Crystal  Space group  System  experiment  Method  Volume per atom [A^3/atom]
Co2Al2SiGe  Imma  -  -  hybrid DFT (HSE06)  13.7
AsTeY  #129  -  -  DFT (r2SCAN)  25.3
BaSr2V2O8  R3m  -  -  DFT (PBEsol)  14.5
Ca₂OTe  #123  -  -  DFT-LDA  23.0
Ga3Al2P4N  R3m  -  -  SOGGA  18.3
RbNaS (rubidium sodium sulfide)  #129  -  volume = 27.78 Å³/atom (diffraction)  DFT-LDA  25.7
RbAlTe₂ (rubidium aluminum telluride)  #15  -  -  DFT (r2SCAN)  39.4
Mg₃Se₅Sn₃Te  #156  -  -  CAM-B3LYP  33.4
AuGaSeTe  #24  -  -  hybrid DFT (HSE06)  27.4
Hf₃S₅Te₃Zr  #156  -  -  rVV10  25.9
Cs₂F₅OTa  #107  -  -  DFT (PBEsol)  21.5
Cd₆SeTe₅  #25  -  -  DFT (PBEsol)  33.1
cubic SiSr₂  -  -  SiSr2 (Pnma): volume = 33.35 Å³/atom (diffraction)  revTPSS  37.0
Nb-Hf-Al compound NbHfAl  #74  -  -  HSEsol  18.5
Cs3Au2I  Immm  -  -  vdW-DF3-opt1  47.9
In3Al3P5N  P3m1  -  -  GFN1-xTB (tight binding)  22.3
Ru-Pt-Ni compound Ru₃Pt₂Ni  #123  -  -  optB86b-vdW  13.7
BInN₂  #115  -1.5% [001] uniaxial strain  -  SevenNet-l3i5+D3(BJ) (machine-learned potential)  10.1
VCoGe  P63/mmc  -2.4% biaxial strain in the (0001) plane  -  hybrid DFT (HSE06)  11.8
ordered Mg₀.₅Cd₀.₅O  #122  -  -  DFT (r2SCAN)  13.8
Al₅AsInSb₅  #156  (112̄0) plane strained biaxially by -1.5%  -  DFT-LDA  27.6
Ca-Co-Cu compound CaCoCu₂  #160  -  -  hybrid DFT (HSE06)  19.4
ZrTiAg₂Si₄ (zirconium titanium silver silicide)  #99  -  -  hybrid DFT (HSE06)  16.0
GaAlSTe2  Cc  -  -  DFT (PBEsol)  28.2
Ga₃InPSb₃  #156  +1% [0001] uniaxial strain  -  rVV10+SOC  29.8
Hf₂SSe₅Ti  #8  pressurized to 3 GPa  -  HSE06+D3(BJ)  21.0
GeTeZr  #129  -  volume = 21.42 Å³/atom (diffraction)  hybrid DFT (HSE06)  21.5
Cu₂GeHgSSeTe₂  #8  -1.2% [001] uniaxial strain  -  PET-MAD-S 1.6 (machine-learned potential)  25.0
Ga₂Se₂Te  #109  -1% [001] uniaxial strain  unstrained Ga2Se2Te (I41md): volume = 28.26 Å³/atom (diffraction)  PET-OMAD-S (machine-learned potential)  28.0
Ti-Ir-Rh-Sn compound TiIrRhSn  #119  -  -  AM05  15.3
ordered PdAl₀.₅Ga₀.₅  #123  -  -  MACE-MPA-0 (machine-learned potential)  14.6
Ga5AlP2As4  R3  -  -  SCAN+rVV10  21.7